Formula  Space group  Case  Theory  Remark  Valence band maximum below the vacuum level [eV]  experiment
ordered Ga0.75Al0.25N (11-20) surface  P3m1  6.4 Å film  DFT-PBEsol  -  6.0  -
ordered PbSnI1.5Br2.5  -  two-dimensional (2D) nanosheet  DFT-PBEsol  doubtful: the cells may differ in a second way, such as a distortion that only some of them made, so their differences needn't come from the stated change  6.2  -
Cu2O  Pn-3m  (111) surface, 7.5 Å film  HSE03  -  5.7  ionisation energy = 5.78 eV ((111) face, 90 K, 6 eV laser photoemission)
ordered Ge0.5Si0.5O2 (010) surface  Cmmm  15.3 Å film  DFT-PBE  -  7.7  -
ordered Mg0.5Zn0.5S0.75Se0.25 (11-20) surface  P3m1  9.9 Å film  DFT-PBEsol  -  5.9  -
InGaAl2P4  Cm  (010) surface, 9.9 Å film  DFT-PBEsol  -  5.4  -
Ga2InP2As (010) surface  Imm2  18.0 Å film  DFT-PBE  -  5.0  -
ordered ZnSe0.5Te0.5 (11-20) surface  P3m1  8.4 Å film  r2SCAN+D3(BJ)  -  5.8  -
bismuth telluride (Bi2Te3)  R-3m  two-dimensional (2D) nanosheet, 3 layers  PBE+D3(BJ)  -  4.9  Bi2Te3 (R-3m): ionisation energy = 5.3 eV (photoemission threshold)
ordered CuIn0.5Al0.5O2 (11-20) surface  P-3m1  7.7 Å film  DFT-PBEsol  -  4.5  -
strontium copper cobalt nitride (Sr4CuCoN4)  C2/m  (100) facet, 18.6 Å film  DFT-PBEsol  -  2.0  -
InB2P3 (100) surface  Imm2  6.8 Å film  DFT-PBEsol  -  5.3  -
ordered GaP0.4As0.4Sb0.2 (11-20) surface  R3m  6.1 Å film  DFT (LDA)  -  5.2  -
AlNbN2Br2  Pm  sheet, 1 layer  HSE06@PBE  -  6.2  -
cesium bismuth fluoride (CsBiF6)  R-3  (11-20) facet, 8.2 Å film  PBE+D3(BJ)  -  9.6  -
Ga2SeS  P3m1  sheet, 3 layers  HSE06@PBE  doubtful  6.1  -
Na3As-type Na3P (0001) surface  -  4.4 Å film  PBE+D3(BJ)  -  2.6  -
Al2SeS  -  As substituting for Se in a sheet, 1 in 9  DFT-PBEsol  -  5.5  -
hexagonal diamond Si (0001) surface  P63/mmc  12.6 Å film, hydrogen-capped  DFT-PBE  -  4.6  -
r-BN  R3m  two-dimensional (2D) nanosheet, 5 layers  DFT (LDA)  doubtful  5.6  -
GeSe  -  two-dimensional (2D) nanosheet  RPBE  -  4.4  -
AlBN2  P3m1  (11-20) surface, 4.3 Å film  PW91  -  5.0  -
ScBiSSeTe  -  two-dimensional (2D) nanosheet  DFT-PBEsol  doubtful  5.5  -
hexagonal-diamond Ge (11-20) surface  P63/mmc  12.2 Å film, hydrogen-capped  RPBE  -  4.2  -